At the SCAN level, a Sb atom occupying a Ge lattice site (next to 4 Ge) in Ge3C (P3m1) (substituted fraction x = 1/27) shows a density of states within about 0.4 eV of the Fermi level of 0.213 states/eV per atom. As measured, bulk CrSb2 (marcasite, Pnnm) has a band gap of 0.07 eV. According to r2SCAN, the CuAl2-type chromium diantimonide (101) surface (I4/mcm) (8.5 Å thick film) has a computed band gap of 0.00 eV. Experimentally, BP (F-43m) has a formation enthalpy of -115.5 kJ/mol (cubic, 298 K). At the MACE-MPA-0+D3(BJ) (machine-learned potential) level, zinc-blende boron phosphide (F-43m) shows a formation energy of -0.46 eV/atom. According to PBEsol, anti-NiAs-type rhodium monoboride has a volume of 10.0 Å³/atom.